Calculated properties

MgZn3O4 (Cc), -3% biaxial strain in the (001) plane, other dimensions held by HSE06@PBE -> calculated minimum direct band gap 3.313 eV; vs expt.: Mg0.25Zn0.75O (alloy, wurtzite, P63mc): band gap = 3.8 eV (film, 300 K, optical absorption)